Simulation summary

SrBi2S4 in Cmcm
functional: r2SCAN+D3(BJ)
formation energy per atom: -1.08 eV per atom

TiTaNi5Pt in Pmm2
functional: DFT-r2SCAN
formation energy per atom: -0.41 eV per atom

MoMnCu6 in P-6m2
functional: MACE-MPA-0 (machine-learned potential)
remark: not the ground state
formation energy per atom: 0.22 eV per atom

Ag4HF3 in Pm-3m
functional: PET-MAD-S 1.6 (machine-learned potential)
formation energy per atom: -0.72 eV per atom

Y2MnPd4As3 in P-4m2
functional: DFT-r2SCAN
remark: doubtful: it includes the strain energy of another functional's geometry
formation energy per atom: -0.89 eV per atom

In5GaN3As3 in P3m1
functional: SCAN
remark: doubtful: it includes the strain energy of another functional's geometry
formation energy per atom: 0.23 eV per atom

ordered MoPtSe2.5Te1.5 in P3m1
functional: OFR2
remark: doubtful: it includes the strain energy of another functional's geometry
formation energy per atom: -0.27 eV per atom

Ti9Al3CN2 in P-3m1
functional: MACE-MPA-0 (machine-learned potential)
formation energy per atom: -0.87 eV per atom

SbScSeTe2 in R3m
functional: MACE-MPA-0 (machine-learned potential)
remark: doubtful: it includes the strain energy of another functional's geometry
formation energy per atom: -0.77 eV per atom

La2Zr2O7 in P21
functional: DFT-PBEsol
formation energy per atom: -3.53 eV per atom
experiment: La2Zr2O7 (Fd-3m): formation enthalpy = -4102 kJ/mol, or -3.865 eV/atom (powder, 298 K, high-temperature oxide melt drop solution calorimetry)

LaMn2GeSi in I4mm, FM state
functional: DFT-PBEsol
formation energy per atom: -0.53 eV per atom

MoRhCoCu in F-43m
functional: DFT (LDA)
remark: not the ground state; doubtful
formation energy per atom: 0.09 eV per atom